Computed values

* rutile germanium oxide: HSE06 calculated electronic band gap 3.7 eV [expt.: band gap 4.68 eV (rutile)]
* In3AlP4 in Cm: rVV10 calculated electronic band gap 0.7 eV [expt.: In3AlP4 (alloy, P63mc): band gap 2.05 eV (nanostructure, 300 K, cathodoluminescence)]
* tantalum(V) oxide in Cmmm, uniaxial strain ∥ [010]: -2%: r²SCAN+rVV10 calculated electronic band gap 2.5 eV [expt.: Ta2O5 (phase not stated): band gap 4.0 eV (n-type)]
* InNaS in Pma2: PBEsol calculated electronic band gap 0.0 eV
* TiMoCu in F-43m: PBEsol calculated electronic band gap 0.0 eV
* rock-salt titanium mononitride, uniaxial strain ∥ [001]: -3%: revPBE calculated electronic band gap 0.0 eV [expt.: unstrained TiN (rock-salt (B1), Fm-3m): band gap 0 eV (a metal, no gap)]
* Al in Fm-3m: RPBE calculated electronic band gap 0.0 eV [expt.: band gap 0 eV (a metal, no gap)]
* Cd3Y2Al3 in P-6m2: LDA calculated electronic band gap 0.0 eV
* TiPb2S6 in P-3m1, ε_biax = -1.5% in the (0001) plane: LDA calculated electronic band gap 0.0 eV
* ScLuTi2O6 in P-3m1, +1.6% biaxial strain in the (10-10) plane: vdW-DF-C09 calculated electronic band gap 0.0 eV
* InPS4 in I-4, +1% biaxial strain in the (001) plane: PBE0@PBE calculated electronic band gap 4.1 eV [expt.: unstrained InPS4 (I-4): band gap 3.44 eV]
* Ga2AlP3 in I-4m2: HSE06@PBE calculated electronic band gap 2.3 eV
* Hf2Si3C5 in R3m: revTPSS calculated electronic band gap 1.1 eV
* dihydrogen monoxide in C2221: HSE06@PBE calculated electronic band gap 7.0 eV [expt.: H2O (ice, P63/mmc): optical gap 7.4 eV (ultraviolet absorption edge)]
* Hf3Zr2C4N in Cm: LAK calculated electronic band gap 0.0 eV
* cubic perovskite KMnF3 in Pm-3m: BLYP calculated electronic band gap 2.6 eV